Calculations on a neutral Zr-on-Lu antisite (site 1 of 2) in Lu4Zr3O12 (space group P-1) (38-atom cell, from the pure elements) with r2SCAN yield an E$_f$ of 2.07 eV.
With r2SCAN, we obtain for the (11-20) surface of LaNiSb (space group P63/mmc) (8.7 Å film) an ionization energy of 3.84 eV.
Calculations on a (11$\bar{2}$0) slab of Sc$_2$InS (scandium indium sulfide) (space group R$\bar{3}$m) (3.5-Å-thick slab) with PBEsol yield a surface energy γ of 1.28 J/m².
With M06-SX, we obtain for rubidium incorporated on the barium sublattice (RbBa) in rhombohedral Ba$_2$BiTaO$_6$ (1 out of 6) a computed max. energy gap near E$_F$ of 3.201 eV, a computed electronic gap between occupied and empty levels of 0.735 eV and a maximum spin magnetic moment on a single atom of 0.188 μ_B. As measured, Ba2BiTaO6 (R-3) has a band gap of 3.2 eV (film, 40 nm, optical absorption).
Calculations on Ga3AlSe3S (space group P63mc) with HSE06+D3(BJ) yield a computed max. energy gap near E$_F$ of 1.936 eV and a computed electronic gap between occupied and empty levels of 1.936 eV.
With PBEsol, we obtain for RbNa2AuO2 (space group Pnnm) a computed band gap of 2.14 eV.
Calculations on a (0 0 1) slab of Cu-Sn compound Cu$_8$Sn (space group I4/mmm) (5.6-Å-thick slab) with HSE06 yield a computed band gap of 0.00 eV.
Calculations on a neutral Mo vacancy in TaMo4Si3 (space group C2/c) (32-atom cell, from the pure elements) with HSE06 (remark: doubtful: it includes the strain energy of another functional's geometry) yield an E$_f$ of 2.47 eV.